When BeMg₃S₂Se₂ (R3m, rhombohedral) is calculated with PBEsol, the formation energy is -1.2 eV/atom.
When LaAu₄Sn (P6/mmm, hexagonal) is calculated with LDA, the density of states within about 0.2 eV of the Fermi level is 0.489 states/eV per atom.
We ran HSE06+BSE on Cs₂AlCl₅ (P4/mmm, tetragonal) and found that its binding energy of the lowest direct exciton is 1.377 eV and its refractive index at 589 nm with excitons is 1.706.
When Ir₆Zn₃ZrAl₂ (Immm, orthorhombic) is calculated with HSE06, the computed band gap is 0.0 eV.
When ordered TaSi₀.₅Ge₀.₅ (Amm2, orthorhombic) is calculated with HSE06 (remark: doubtful), the mean Fermi velocity is 6.221 10⁵ m/s.
When NiAg₃ (P4/mmm, tetragonal) is calculated with PET-OMat-S (machine-learned potential), the shear modulus (Hill average) is 27.40 GPa, the Young's modulus (Hill average) is 75.64 GPa, the elastic constant C11 is 146.4 GPa, the elastic constant C12 is 67.37 GPa, the elastic constant C13 is 101.6 GPa and the elastic constant C33 is 113.9 GPa.
When SrFeCoSi₂ (I4̄m2, tetragonal) (+2.25% biaxial strain in the (001) plane, other dimensions held) is calculated with LDA, the density of states within about 0.2 eV of the Fermi level is 0.577 states/eV per atom.
When Ir₃PtRh₄ (R3̄m, rhombohedral) is calculated with HSE06, the elastic constant C33 is 617.4 GPa, the elastic constant C44 is 167.1 GPa, the highest zone-centre vibration of the computed cell is 245.1 cm⁻¹, the energy of mixing from IrRh and PtRh in the R-3m structure is 24.09 meV/atom, the Poisson's ratio (Hill average) is 0.265 and the longitudinal speed of sound in a polycrystal is 5.718 km/s.
When Ti₃AuZn₂ (P4mm, tetragonal) is calculated with PBEsol, the density of states within about 0.2 eV of the Fermi level is 0.636 states/eV per atom, the shear modulus (Hill average) is 47.49 GPa, the Young's modulus (Hill average) is 127.6 GPa, the elastic constant C11 is 155.1 GPa, the elastic constant C12 is 129.5 GPa and the elastic constant C13 is 124.3 GPa.
We ran vdW-DF2 on Sn₃SbO₄F₃ (R3, rhombohedral) and found that its volume is 19 Å³/atom.
When SrMoF₆ (C2/m, monoclinic) (+1.5% biaxial strain in the (100) plane, other dimensions held) is calculated with PBEsol, the magnetic moment is 0.2 μB/atom.
When YNi₂Ga (R3̄m, rhombohedral) is calculated with HSE06, the formation energy is -0.6 eV/atom.
When CaCu₂Al₃ (P6/mmm, hexagonal) is calculated with vdW-DF2, the volume is 18 Å³/atom.
We ran PBEsol on BaSrLa2Ag8 (Immm) and found that its bulk modulus is 47 GPa.
We ran r²SCAN+D3(BJ) on SnHfSSe₃ (P3m1, trigonal) and found that its hole mass (harmonic mean over directions) is 0.297 m_e.
We ran r2SCAN on NiSi2 (Fm-3m) (+2.4% biaxial strain in the (111) plane) and found that its density of states within about 0.2 eV of the Fermi level is 0.286 states/eV per atom, its mean Fermi velocity is 6.576 10⁵ m/s, its Drude plasma energy (mean over directions) is 5.482 eV, its Drude plasma energy (in the basal plane) is 5.631 eV, its Drude plasma energy (along c) is 5.172 eV and its resistivity times mean free path, ρλ (mean over directions) is 13.30 10⁻¹⁶ Ω m². Experimentally, unstrained NiSi2 (Fm-3m) has a plasma energy of 4.6 eV (Drude fit to optical constants). Experimentally, unstrained NiSi2 (Fm-3m) has a plasma energy of 4.6 eV.
When Cu2GaAlS2Se2 (C2) is calculated with r2SCAN, the volume is 20 Å³/atom.
We ran r2SCAN on Sb₃AlNAs₃ (Cm, monoclinic) (+3% biaxial strain in the (001) plane, other dimensions held) (remark: doubtful: it relaxed to a cell whose proportions differ from the given one's by over 8%) and found that its lowest optical phonon at the zone centre (negative if imaginary) is 26.70 cm⁻¹.
We ran HISS on BaO (P6₃/mmc, hexagonal) and found that its volume is 25 Å³/atom.
When rock-salt CaO is calculated with r2SCAN, the shear modulus (Hill average) is 82.35 GPa, the Young's modulus (Hill average) is 200.2 GPa, the elastic constant C11 is 235.1 GPa, the elastic constant C12 is 58.39 GPa, the elastic constant C44 is 78.56 GPa and the Poisson's ratio (Hill average) is 0.216. Measurements on it find a shear modulus of 76.1 GPa (lime, polycrystal, 298 K, 98% dense, ultrasonic interferometry), a Young's modulus of 200 GPa (ceramic), a C11 of 224 GPa (lime, single crystal, 298 K), a C12 of 59 GPa (NaCl type, single crystal, 298 K), a C44 of 80.32 GPa (rock salt, 298 K, sound velocities) and a Poisson's ratio of 0.218 (rock salt, 298 K, Hill average of single-crystal constants, pulse ultrasonics).
We ran HSE06 on Li2AcBSe3S (Cm) and found that its computed band gap is 2.3 eV.
When Y₄SeS₃Cl₄ (Fmm2, orthorhombic) is calculated with HSE06+D3, the computed band gap is 3.8 eV.
When Ti₄Cu₃Hg (I4/mmm, tetragonal) is calculated with r2SCAN, the density is 8.006 g/cm³, the mean distance to the nearest neighbour is 2.745 Å, the lattice constant a is 5.490 Å, the lattice constant c is 8.020 Å, the mean distance from Hg to its 12 nearest neighbours is 2.775 Å and the mean distance from Cu to its 12 nearest neighbours is 2.775 Å.
When Ba₂BiSbO₆ (C2/m, monoclinic) (+3% uniaxial strain along [100]) is calculated with r2SCAN, the lattice constant a is 10.78 Å, the lattice constant b is 6.004 Å, the lattice constant c is 6.135 Å, the density is 7.314 g/cm³, the mean distance to the nearest neighbour is 2.181 Å and the shortest distance from O to its first shell of neighbours is 2.002 Å.